Calculated properties

[HSE06] tetragonal YFeIrSi2 in I-4m2, No. 119, under biaxial strain of +2% in the (001) plane: near-Fermi-level density of states (DOS, window half-width ≈ 0.2 eV) = 0.279 states/eV per atom, strain-induced change in total energy = 13.55 meV per atom, mean in-plane stress (negative in compression) = 6.824 GPa
[WC] VOCl, sheet: theoretical band gap Eg = 0.00 eV
[r2SCAN] tetragonal Al3Co2Cu2 in I4/mmm, No. 139, external pressure of 3 GPa: volume = 12.0 Å³/atom
[r2SCAN] monoclinic Li4Si2S5O in Cm, No. 8: enthalpy of formation = -1.34 eV/atom
[optB88-vdW] rhombohedral Ba6Ni5O15 in R32, No. 155: highest spin magnetic moment among all atomic sites = 1.507 Bohr magnetons
[r2SCAN] Ta2Ir5RuGe4 in I4/mmm, +2.4% biaxial strain in the (001) plane: near-Fermi-level density of states (DOS, window half-width ≈ 0.4 eV) = 0.583 states/eV per atom, mean in-plane stress (negative in compression) = 8.500 GPa
[WC] CrRh6Au in P4/mmm: magnetic moment = 0.04 Bohr magnetons per atom
[SCAN+rVV10] rhombohedral Ge3Si4C3 in R3m, No. 160, at the lattice parameters of Sn3Si4C3 (remark: doubtful): near-Fermi-level density of states (DOS, window half-width ≈ 0.2 eV) = 0.082 states/eV per atom
[LDA] rhombohedral Rh4Fe in R-3m, No. 166, external pressure of 4 GPa: near-Fermi-level density of states (DOS, window half-width ≈ 0.2 eV) = 1.289 states/eV per atom, spin polarization P close to the Fermi level = -1.79 %, highest spin magnetic moment among all atomic sites = 2.426 Bohr magnetons
[HSE06] tetragonal BeCdGeO4 in I-4, No. 82: unit-cell parameter a = 4.809 Å, unit-cell edge length c = 7.339 Å, volumetric mass density = 5.050 g/cc, ⟨dNN⟩ = 1.729 Å
[PBEsol] anti-ThCr2Si2-type Gd2BiO2, under biaxial strain of +2% in the (001) plane: magnetic moment = 2.79 Bohr magnetons per atom
[PBEsol+D3(BJ)] tetragonal carbon dioxide in P4_2/mnm, No. 136, external pressure of 1 GPa (remark: doubtful): direction-averaged hole mass mh (harmonic mean) = 2.596 m0
[r2SCAN] trigonal SrGaSiH in P3m1, No. 156: volume = 18.7 Å³/atom [measured: volume = 19.00 Å³/atom (diffraction)]
[HSE06] fergusonite LaNbO4 in C2/c, +2.25% shear strain between [100] and [010]: theoretical band gap Eg = 5.47 eV [measured: unstrained LaNbO4 (monoclinic fergusonite, C2/c): band gap = 4.35 eV (powder, UV-vis diffuse reflectance)]
[r2SCAN] rhombohedral Pb3SnMgTe5 in R3m, No. 160, ε_[11-20] = -1%, uniaxial: theoretical minimum direct energy gap = 0.890 eV
[HSE06+D3] C18H10Cl2O2S2 in P-1, at 0.5 GPa: volume = 11.0 Å³/atom [measured: C18H10Cl2O2S2 (P-1) at ambient pressure: volume = 11.20 Å³/atom (130 K, diffraction)]
[PBEsol] SrRhBr6 in R-3m: near-Fermi-level density of states (DOS, window half-width ≈ 0.2 eV) = 0.977 states/eV per atom, spin polarization P close to the Fermi level = -62.13 %, c11 = 7.67 GPa, c12 = 5.39 GPa, c13 = 13.15 GPa, c33 = 50.45 GPa
[SevenNet-l3i5 (machine-learned potential)] orthorhombic MoAu5 in Cmmm, No. 65 (remark: not the ground state): bulk elastic modulus = 140 GPa
[sX-LDA] trigonal K2PtC6N6 in P-31m, No. 162: theoretical minimum direct energy gap = 6.855 eV
[MGGAC] tetragonal Fe2Ni9As in P4/mmm, No. 123: near-Fermi-level density of states (DOS, window half-width ≈ 0.4 eV) = 0.639 states/eV per atom, spin polarization P close to the Fermi level = -51.83 %, highest spin magnetic moment among all atomic sites = 3.241 Bohr magnetons
[MACE-MPA-0 (machine-learned potential)] monoclinic VTi5C6 in C2/m, No. 12, under biaxial strain of +0.75% in the (100) plane: volume = 10.0 Å³/atom
[PBEsol] tetragonal ScPt2Ni in I4/mmm, No. 139: volume = 14.7 Å³/atom
[PBEsol] monoclinic La6AgAuO12 in C2/m, No. 12, -4.5% (001) biaxial strain, out-of-plane dimension fixed: strain-induced change in total energy = 75.81 meV per atom, mean in-plane stress (negative in compression) = -19.49 GPa
[PET-OMat-S (machine-learned potential)] Zr8V in I4/mmm, -1.5% biaxial strain in the (001) plane: strain-induced change in total energy = 1.376 meV per atom, mean in-plane stress (negative in compression) = -0.507 GPa
[MACE-MPA-0 (machine-learned potential)] trigonal Ir3Si2 in P-3m1, No. 164, under biaxial strain of +1% in the (0001) plane: strain-induced change in total energy = 2.909 meV per atom, mean in-plane stress (negative in compression) = 3.226 GPa
[r2SCAN+rVV10] Zr2HfCu3 in P4/mmm (remark: doubtful: the cells may be in different spin or electronic states, so their differences needn't come from the stated change): near-Fermi-level density of states (DOS, window half-width ≈ 0.2 eV) = 1.367 states/eV per atom
[HSE06] TaMoN2 in Pmma: near-Fermi-level density of states (DOS, window half-width ≈ 0.2 eV) = 0.349 states/eV per atom, G_VRH = 204.5 GPa, Hill Young's modulus EH = 519.9 GPa, Poisson's ratio (Hill) = 0.271, longitudinal sound speed in the polycrystalline material = 7.228 km s⁻¹, transverse wave speed cT in a polycrystalline solid = 4.050 km s⁻¹
[PBEsol+D3(BJ)] monoclinic C18H10I2N2 in P2_1/c, No. 14: direction-averaged hole mass mh (harmonic mean) = 2.643 m0
[SCAN+rVV10] HSbS2 in C2/m: median of the energy distribution of optical transitions = 4.217 eV
[r2SCAN] rhombohedral SrPdBr6 in R-3, No. 148: volume = 30.7 Å³/atom
[PBEsol+DMFT] tetragonal HfFe2B2 in I4/mmm, No. 139, under biaxial strain of +1.5% in the (001) plane: largest screened d-shell local moment in the paramagnetic phase = 0.732 Bohr magnetons, largest instantaneous d-electron local moment = 1.875 Bohr magnetons, ratio of the quasiparticle effective mass to the band mass = 1.859
[HSE06] Ba2ZnBi2 in Ibam, -1.2% uniaxial strain along [010]: unit-cell parameter a = 7.381 Å, unit cell dimension b = 14.28 Å, unit-cell edge length c = 7.154 Å, volumetric mass density = 6.677 g/cc, ⟨dNN⟩ = 3.080 Å, shortest Ba–neighbor distance in the first coordination shell = 3.411 Å [measured: Ba2ZnBi2 (Ibam): a = 7.28, b = 14.325, c = 7.089 Å (200 K, diffraction, on the paper's own axes)]